| Formula | Space group | Case | Method | Remark | Result | measured |
|---|---|---|---|---|---|---|
| SnSr$_{2}$Se$_{5}$ | P2$_{1}$2$_{1}$2, no. 18 | - | B3LYP | - | E$_{f}$ -1.30 eV/atom | - |
| EuGe2-type strontium digermanide | - | - | vdW-DF-cx | - | E$_{f}$ -0.57 eV/atom | - |
| CuAl2O4 | Fd-3m | - | RPBE | - | total magnetic moment per atom 0.14 μB/atom | - |
| rock-salt manganese monoxide | Fm$\bar{3}$m, no. 225 | - | DFT-r2SCAN | with HSE06's ε∞ | highest Γ phonon frequency (with NAC) 549 cm-1; longitudinal optical phonon frequency at the Γ point 549 cm-1 | zone-centre LO phonon 570 cm⁻¹ (reflectance) |
| skutterudite iridium triarsenide | - | - | r2SCAN+rVV10 | - | E$_{f}$ -0.49 eV/atom | - |
| wolframite-type magnesium tungsten oxide | P2/c, no. 13 | - | HSEsol | - | volume 10.7 Å³/atom | volume 11.00 Å³/atom (diffraction) |
| BaV$_{2}$O$_{8}$Se | Pnma, no. 62 | - | PBE0 | - | calculated minimum direct band gap 4.12 eV | band gap 2.13 eV (powder, UV-vis diffuse reflectance) |
| KSb | P2$_{1}$/c, no. 14 | - | rVV10 | - | volume 38.4 Å³/atom | volume 37.95 Å³/atom (diffraction) |
| C40 VSi2 | P6422 | - | DFT-r2SCAN | - | cell length a 4.530 Å; unit-cell parameter c 6.325 Å | a = 4.562, c = 6.359 Å (hexagonal, CrSi2 type) |
| Nb$_{2}$K$_{4}$S$_{11}$ | Pca2$_{1}$, no. 29 | geometry optimized at the r²SCAN+rVV10 level | LAK | - | calculated E$_{gap}$ 1.79 eV | - |
| rhombohedral SbI3 | R-3 | - | revPBE | it relaxed far from the starting structure | cell length a 7.979 Å; unit-cell parameter c 28.602 Å | a = 7.48 Å (BiI3 type) |
| zinc-blende aluminium arsenide | F$\bar{4}$3m, no. 216 | - | DFT-r2SCAN | - | cell length a 5.678 Å | a = 5.62 Å (zincblende, 298 K) |
| thio-LISICON Li$_{4}$GeS$_{4}$ | - | - | PBE0 | - | E$_{f}$ -1.18 eV/atom | - |
| half-Heusler ZrCoSb | F-43m | - | optB86b-vdW | - | E$_{f}$ -0.77 eV/atom | - |
| indium monoiodide | Cmcm, no. 63 | - | vdW-DF-cx | - | cell length a 4.740 Å; b-axis length 12.559 Å; unit-cell parameter c 4.735 Å | a = 4.75, b = 12.76, c = 4.91 Å (diffraction, on the paper's own axes) |
| CsCl-type caesium iodide | - | - | DFT-r2SCAN | - | cell length a 4.617 Å | a = 4.57 Å (298 K) |
| KInSe2 | C2/c | - | DFT-PBE | - | E$_{f}$ -0.92 eV/atom | - |
| Bi12GeO20 | I23 | - | vdW-DF-cx | - | cell length a 10.113 Å | a = 10.146 Å (body-centred cubic) |
| MoBr3 | Pmmn | - | r2SCAN+U+rVV10 | - | E$_{f}$ -0.86 eV/atom | MoBr3 (phase not stated): formation enthalpy -284 kJ/mol (298 K) |
| BaCu2GeS4 | P3121 | - | r2SCAN+D3 | - | calculated E$_{gap}$ 1.54 eV | band gap 2.49 eV (UV-vis diffuse reflectance) |
| NbCo3 | P63mc | - | HSE06+D3 | - | cell length a 4.658 Å; unit-cell parameter c 16.088 Å | - |
| cesium tin triiodide | Pnma, no. 62 | - | DFT (LDA) | it relaxed far from the starting structure | volume 42.4 Å³/atom | volume 43.59 Å³/atom (300 K, diffraction) |
| yttrium dialuminide | Fd$\bar{3}$m, no. 227 | - | HSE06+D3 | - | volume 19.3 Å³/atom | - |
| rock-salt europium monosulfide | Fm$\bar{3}$m, no. 225 | - | r2SCAN0 | - | total magnetic moment per atom 3.50 μB/atom | saturation moment per atom 3.4 μB (powder, saturation magnetization extrapolated to 0 K) |
| Mn$_{5}$Si$_{3}$O$_{12}$ | Ia$\bar{3}$d, no. 230 | - | PBE+D3 | D3 may have made this false | calculated minimum direct band gap 0.69 eV | - |
| B2 CoAl | Pm-3m | - | OFR2 | - | B$_{0}$ 198 GPa | bulk modulus 162 GPa |
| hcp yttrium | - | - | PBE+D3 | - | total magnetic moment per atom 0.00 μB/atom | - |
| BaYb2CuO5 | Pnma | - | DFT-PBE | - | volume 13.7 Å³/atom | volume 13.28 Å³/atom (diffraction) |
| potassium niobium oxide | Pm$\bar{3}$m, no. 221 | - | r2SCAN+D3 | - | B$_{0}$ 199 GPa | KNbO3 (orthorhombic, Amm2): bulk modulus 143 GPa (300 K, isothermal, Murnaghan fit to 12 GPa, high-pressure X-ray diffraction) |
| goslarite (ZnSO$_{4}$·7H$_{2}$O) | - | - | MS2 | - | C33 36.1 GPa; C44 11.8 GPa; C66 18.7 GPa | - |
| A15 vanadium-gallium | - | - | vdW-DF3-opt2 | - | total magnetic moment per atom 0.00 μB/atom | - |
| zinc-blende cadmium(II) telluride | F$\bar{4}$3m, no. 216 | - | DFT-HSE06 | - | E$_{f}$ -0.59 eV/atom | formation enthalpy -92.5 kJ/mol (single crystal, 298 K) |